Formula	Space group	System	expt.	Functional	Remark	Result
Sb2SSeTe	-	2D form	-	HSE06@PBE	doubtful	CBM depth below vacuum 4.80 eV
TaV5N6	P-6m2, hexagonal	-	-	PET-OMat-S (machine-learned potential)	-	minimum optical phonon frequency ω_min at the Γ point (imaginary modes negative) 94.84 cm^-1
Mg3Zn2CdSe6	P31m, trigonal	-	-	PBEsol	-	mass per unit volume 4.339 g cm⁻³; avg. NN distance r_NN 2.500 Å; cell length a 7.186 Å; cell length c 6.761 Å; average distance from the Se site to its 4 nearest neighbors 2.541 Å
SrNiO2	Pnma, orthorhombic	-	SrNiO2 (Cmcm): volume 14.34 Å³/atom (diffraction)	PET-OMat-S (machine-learned potential)	-	V/N 13.3 Å³/atom
Mg2TiSiO6	Cm	-	-	PBEsol	without LO-TO splitting	maximum zone-center phonon frequency (no LO-TO splitting) 983 cm^-1
Cs2LiVS4	Fddd, orthorhombic	+1.2% [010] uniaxial strain	-	LDA	-	hole effective mass m_h* harmonically averaged over directions 1.894 m_0; ΔE vs. the undeformed cell 0.220 meV atom⁻¹; uniaxial stress (tension positive) 0.211 GPa
TaMoPt2Se8	P-6m2, hexagonal	-0.8% [1-100] uniaxial strain	-	rev-vdW-DF2	-	density of states within about 0.4 eV of the Fermi energy 0.543 states/eV per atom; ΔE vs. the undeformed cell 0.451 meV atom⁻¹; uniaxial stress (tension positive) -0.857 GPa
NaLiBi2O6	R3, rhombohedral	-	-	PBE	-	calculated E_g (direct) 0.593 eV
BaSrNiWO6	F-43m, cubic	+1.6% [001] uniaxial strain	-	PBE	-	net spin moment 0.20 μB per atom
TiO2-II	-	-0.8% [001] uniaxial strain	unstrained TiO2 (P42/mnm): volume 10.40 Å³/atom (diffraction)	PBE	-	V/N 10.5 Å³/atom
Co6Pd	P-3m1, trigonal	ε_biax = +0.75% in the (0001) plane	-	PET-OMat-S (machine-learned potential)	-	V/N 11.7 Å³/atom
YRh3C	Pm-3m	-	a = 4.126 Å (powder)	PBEsol	-	cell length a 4.122 Å; mass per unit volume 9.715 g cm⁻³; avg. NN distance r_NN 2.232 Å; shortest Rh–X distance (X in the first shell) 2.061 Å; maximum first-shell Rh–neighbour separation r_max 2.061 Å
ScGaO3	C2/m, monoclinic	-	-	PBE	-	calculated E_g (direct) 3.529 eV
VNi15Si4	P4/mmm, tetragonal	-	-	PBE	-	net spin moment 0.00 μB per atom
RhAl2	P4/mmm	-	-	revPBE	-	B_0 122 GPa
CuNiBr4	-	sheet	-	vdW-DF-cx	-	density of states within about 0.2 eV of the Fermi energy 0.808 states/eV per atom; spin polarisation in the vicinity of the Fermi level -32.20 %; largest local spin magnetic moment μ_spin 1.329 μ_B
Zr2Ag	I4/mmm, tetragonal	+2% [100] uniaxial strain	unstrained Zr2Ag (I4/mmm): volume 21.08 Å³/atom (diffraction)	PBE	-	V/N 21.6 Å³/atom
Al2AsBi	P3m1, trigonal	-	-	PBE	-	V/N 28.2 Å³/atom
Co2CuAl2	R3m, rhombohedral	-	-	PET-OMat-S (machine-learned potential)	without LO-TO splitting	maximum zone-center phonon frequency (no LO-TO splitting) 356 cm^-1
InAl5As6	P3m1, trigonal	strained +2.4% in shear between [1-100] and [11-20]	-	CHGNet 0.3.0 (machine-learned potential)	-	ΔE vs. the undeformed cell 0.476 meV atom⁻¹; shearing stress 0.190 GPa
L10 NiCu	P4/mmm, tetragonal	-	-	rSCAN	doubtful	density of states within about 0.2 eV of the Fermi energy 0.968 states/eV per atom
wurtzite InP	-	+1.5% [0001] uniaxial strain	InP (P63mc): band gap 1.42 eV (nanostructure, 300 K, photoluminescence)	PBEsol	-	calculated band-gap energy 0.54 eV
thortveitite-type In2Ge2O7	-	-	a = 6.647, b = 8.773, c = 4.918 Å (300 K, X-ray diffraction, on the paper's own axes)	PBE	-	cell length a 6.765 Å; unit-cell edge length b 8.972 Å; cell length c 5.009 Å; mass per unit volume 5.448 g cm⁻³; avg. NN distance r_NN 1.838 Å; lattice angle β of the conventional cell 102.5 °
beta-CuI	P6_3mc, hexagonal	-	volume 28.51 Å³/atom (diffraction)	GFN1-xTB (tight binding)	-	V/N 29.7 Å³/atom